Task: estimate the GFN1-xTB (tight binding) result for GeSi2N4 (space group Pm, #6) (at 5 GPa).
Answer: computed energy band gap 4.0 eV

Task: estimate the GW (G0W0@PBEsol) result for cubic barium titanate.
Answer: computed energy band gap 3.1 eV
As measured, BaTiO3 (Pm-3m) has a band gap of 3.41 eV (thermal gap from high-temperature equilibrium conductivity (above 600 C), conductivity minimum vs PO2).

Task: estimate the LDA result for GaB2N3 (space group Cmcm) (on the lattice of AlB2N3).
Answer: computed energy band gap 2.4 eV

Q: What does HSE06@PBE give for bismuth aluminum oxide (Bi2Al4O9) (space group Pbam, #55) (-2.25% biaxial strain in the (001) plane)?
A: The computed energy band gap is 3.8 eV.

Task: estimate the HSE06 result for a sheet of CuBr.
Answer: computed energy band gap 3.3 eV

Q: What does LDA give for Y2Zn17 (space group R-3m)?
A: The computed energy band gap is 0.0 eV.

Task: estimate the r2SCAN result for strontium hafnium titanium oxide (Sr3HfTi2O9) (space group P4/mmm, #123) (-0.5% biaxial strain in the (100) plane).
Answer: computed energy band gap 2.3 eV

Q: What does PBEsol give for ZrTi3O8 (space group P-4m2) (+1.5% uniaxial strain along [001])?
A: The computed energy band gap is 2.1 eV.

Q: What does PBE0@PBE give for ZnO (space group F-43m)?
A: The computed energy band gap is 3.2 eV.
Experimentally, it has a band gap of 3.27 eV (zinc blende).

Q: What does PBEsol give for MnFePtPd5 (space group Pmmm) (on the lattice of MnFePtNi5)?
A: The computed energy band gap is 0.0 eV.

Q: What does PBE+D3(BJ) give for titanium tin niobium sulfide (TiSnNbS6) (space group P3m1, #156) (-2% uniaxial strain along [11-20])?
A: The computed energy band gap is 0.0 eV.

Task: estimate the r2SCAN result for ordered Pd2Ge0.5Sn0.5 (space group P-6m2, #187).
Answer: computed energy band gap 0.0 eV

Q: What does HSE06@PBE give for ordered SnS0.5Se1.5 (space group P3m1, #156) (+1% biaxial strain in the (0001) plane)?
A: The computed energy band gap is 1.1 eV.

Task: estimate the rVV10 result for a free-standing 2D crystal of Ge2MoCrTe6 (+2% uniaxial strain in its plane, at right angles to a shortest lattice vector, other dimensions held).
Answer: computed energy band gap 0.2 eV

Q: What does r2SCAN0 give for magnesium tin oxide (MgSnO2) (space group P21/m, #11) (+1% uniaxial strain along [010], other dimensions held)?
A: The computed energy band gap is 3.5 eV.

Task: estimate the PBEsol result for ordered W0.5Mo0.5STe (space group P-6m2, #187) (remark: doubtful: the gap is so narrow that the bands may be crossed or inverted).
Answer: computed energy band gap 0.0 eV

Q: What does PBE give for Al3B5Si (space group Amm2, #38)?
A: The computed energy band gap is 0.0 eV.

Task: estimate the r2SCAN result for ordered PdSi0.25Ge0.75 (space group Pm, #6) (at 20 GPa).
Answer: computed energy band gap 0.0 eV

Q: What does LDA give for a free-standing 2D crystal of niobium diselenide (NbSe2) (+2.4% biaxial strain in its plane)?
A: The computed energy band gap is 0.0 eV.

Task: estimate the HSE06@PBE result for Mg3Zn5Te8 (space group Pmm2) (Pmm2 order with 25% unlike pairs).
Answer: computed energy band gap 2.3 eV

Task: estimate the r2SCAN result for copper indium tin oxide (CuIn2SnO6) (space group P-6m2, #187) (+1% biaxial strain in the (0001) plane, other dimensions held).
Answer: computed energy band gap 0.0 eV

Task: estimate the PBE+D3 result for ordered KCl0.75Br0.25 (space group R-3m, #166) (+2% biaxial strain in the (0001) plane).
Answer: computed energy band gap 4.4 eV

Q: What does PBE0@PBE give for sodium niobate (NaNbO3) (space group Amm2, #38)?
A: The computed energy band gap is 4.7 eV.
In the lab, NaNbO3 (Pbcm) shows an optical gap of 3.5 eV (at an unstated temperature, by electron energy-loss spectroscopy, on a polycrystal).

Q: What does PBEsol give for hafnium niobium vanadium nitride (Hf2NbVN4) (space group C2/m, #12) (+0.8% uniaxial strain along [010])?
A: The computed energy band gap is 0.0 eV.

Task: estimate the GW (G0W0@PBE) result for Sc2AlN3 (space group I4/mmm).
Answer: computed energy band gap 1.4 eV

Task: estimate the GW (G0W0@PBE) result for anatase titanium dioxide (space group I41/amd, #141) (at 2 GPa).
Answer: computed energy band gap 3.6 eV
In experiments on TiO2 (anatase, I41/amd) at ambient pressure, the band gap is 3.2 eV (bulk).

Task: estimate the HSEsol result for ordered ZnS0.25Se0.75 (space group R3m, #160).
Answer: computed energy band gap 2.4 eV

Task: estimate the HSE06@PBE result for InGa2AlO6 (space group Cm).
Answer: computed energy band gap 3.7 eV

Q: What does revPBE give for HfSi2CGe2 (space group P3m1, #156)?
A: The computed energy band gap is 0.0 eV.

Q: What does vdW-DF2 give for calcium lanthanum sulfide (CaLa2S4) (space group I-42d, #122)?
A: The computed energy band gap is 2.1 eV.
When CaLa2S4 (Th3P4 type, I-43d) is measured, the band gap is 2.7 eV (powder).

Q: What does GW (G0W0@LDA) give for wurtzite magnesium telluride (space group P63mc, #186) (at 6 GPa)?
A: The computed energy band gap is 4.1 eV.
In the lab, MgTe (β, wurtzite, P63mc) at ambient pressure shows a band gap of 3.49 eV (direct).

Task: estimate the r2SCAN result for indium gallium phosphide (In5GaP6) (space group Cm, #8).
Answer: computed energy band gap 1.0 eV